With SevenNet-l3i5 (machine-learned potential), we obtain for NbZr (P21/m, no. 11) (remark: doubtful: it relaxed to a cell whose proportions differ from the given one's by over 8%) an average volume per atom of 20.7 Å3/atom.
Calculations on B_Si in ahrensite (iron(II) orthosilicate) (1 in 4) with LDA yield a substitution energy E_sub of 1.44 eV.
Calculations on P_Se in SnSSe (P-3m1, no. 164) (under -0.8% of biaxial strain in the (0001) plane (on the ordered crystal's own axes), 1 in 8) with HSE06 (remark: doubtful) yield a calculated widest DOS gap near the Fermi level EF of 0.780 eV, a net μ_spin per cell of 1 μB and a maximum site-projected spin moment of 0.315 μB. In the lab, SnSSe (alloy, P-3m1) shows a band gap of 1.59 eV (nanostructure, diffuse reflectance).
Calculations on B substituting for C in SnSi3C4 (P-43m) (1 in 16) with TPSS yield a net μ_spin per cell of 1.021 μB and a maximum site-projected spin moment of 0.202 μB.
With optB88-vdW, we obtain for Al substituting for Ge (site 2 of 3) in W4Ge3Si5 (Amm2) (1 in 6) an average DOS within approximately ±0.4 eV of the Fermi level of 0.209 states/eV per atom.
Calculations on the Zn3MgS2Se2(11-20) surface (P3m1, no. 156) (10.0 Å film) with HSE06@PBE yield an ionization potential of 6.56 eV.
Calculations on W_Ta (site 2 of 2) in ordered Ta0.8Nb0.2C (C2/m, no. 12) (1 in 12) with MACE-MPA-0 (machine-learned potential) yield a substitution energy E_sub of 1.50 eV.
With LDA, we obtain for Sr3AsBr3 (Pm-3m, no. 221) a bulk modulus B of 37 GPa.
With HSE03, we obtain for a neutral B-on-P antisite in AlBNP (P3m1) (under -1% of biaxial strain in the (0001) plane (on the ordered crystal's own axes), 36-atom cell) (remark: doubtful) a net μ_spin per cell of 0.500 μB and a maximum site-projected spin moment of 0.091 μB.
With WC, we obtain for Se_N in ferroelectric sodium nitrite (1 in 8) (remark: doubtful: it includes the strain energy of another functional's geometry) a substitution energy E_sub of -0.21 eV.
With PBEsol, we obtain for PdAuSn8 (C2) an average DOS within approximately ±0.4 eV of the Fermi level of 0.401 states/eV per atom.
Calculations on InP (indium monophosphide) (P63/mmc, no. 194) with PBE yield a formation energy of 0.07 eV atom⁻¹. In the lab, InP (F-43m) shows a formation enthalpy of -22 kcal/mol.
With LDA, we obtain for the (110) surface of SrCaPBr (P4/mmm) (6.1 Å film) a calculated lowest direct band-gap energy E_dir of 0.841 eV.
Calculations on neutral V_Lu in L21 InAu2Lu (32-atom cell, from the pure elements) with WC (remark: doubtful: it includes the strain energy of another functional's geometry) yield an E_f of 3.78 eV.
With revPBE, we obtain for the zinc-blende gallium monophosphide(110) surface (F-43m, no. 216) (5.8 Å film) an EA of 4.74 eV. As measured, it has an electron affinity of 3.74 eV ((110) face, photoemission ionisation energy less the band gap).
Calculations on Co_Ni in fluorite-type nickel disilicide (1 in 8) with PBE yield an average DOS within approximately ±0.4 eV of the Fermi level of 0.261 states/eV per atom.